Within HSEsol, a (1 0 0)-oriented surface of O2 Zr1 (P4_2/nmc, tetragonal) (5.4 Å thin film) is found to have an ionization potential of 5.7 eV. Within GGA-PBE, a thin (110)-oriented layer of As1 In1 (thickness ≈ 9 Å, N substituted for the outermost As) is found to have an ionization potential of 4.7 eV. Within PBE+D3(BJ), a thin (0001)-oriented layer of O2 Si1 (thickness ≈ 7 Å, Se substituted for the outermost O) is found to have an ionization potential of 6.4 eV. Within RPBE+D3, a 2D sheet of tetragonal SnO (3-layer stack) is found to have an ionization potential of 4.2 eV. When SnO (P4/nmm) is measured, the ionisation energy is 4.65 eV (film, p-type, measured in air, photoelectron spectroscopy in air). Within GGA-PBEsol, the (0001) surface of GaAlO3 (R-3) (8.8 Å film) is found to have an ionization potential of 6.7 eV. The (001) surface of rutile MgF2 (P42/mnm) (4.6 Å film) was studied in GGA-PBEsol, where its ionization potential equals 7.5 eV. A 2D sheet of Br1 In1 Sb2 Se4 (C2/m, monoclinic) (1-layer slab) was studied in DFT-LDA, where its ionization potential equals 5.8 eV. A (0 1 0)-oriented surface of Hf1 O4 Sn1 (P2_1/m, monoclinic) (6.9 Å thin film) was studied in GGA-PBEsol, where its ionization potential equals 6.8 eV. Within PBEsol+D3(BJ), a (1 1 0)-oriented surface of Se1 Zn1 (12.0 Å thin film) is found to have an ionization potential of 5.9 eV. When the (110) surface of Se1 Zn1 (F-43m) is measured, the ionisation energy is 6.82 eV ((110) face). Within GGA-PBE, a 2D sheet of Mo1 S2 is found to have an ionization potential of 6.0 eV. A (11-20)-oriented surface of ordered HgSe0.5Te0.5 (R3m, rhombohedral) (9.0 Å thin film) was studied in GGA-PBE, where its ionization potential equals 5.1 eV. Within DFT-LDA, a (1 1 0)-oriented surface of chalcopyrite CdGeAs2 (6.3 Å thin film) is found to have an ionization potential of 5.4 eV. Within PBE+D3(BJ), a 2D sheet of Bi2 Te3 (R-3m, rhombohedral) (2-layer stack) is found to have an ionization potential of 5.0 eV. In the lab, Bi2 Te3 (R-3m) shows an ionisation energy of 5.3 eV (photoemission threshold). Within GGA-PBE, a neutral As-on-P antisite (site 3 of 5) in a sheet of Ge5SiAsP5 (36-atom cell) (remark: doubtful) is found to have an ionization potential of 5.7 eV. Within HSE06@PBE, a (11-20)-oriented surface of ordered In0.5Ga0.5P (P3m1, trigonal) (8.1 Å thin film) is found to have an ionization potential of 5.8 eV. Within HSE, the (010) surface of Mg2CdZnO4 (Cm) (8.4 Å film) is found to have an ionization potential of 6.7 eV.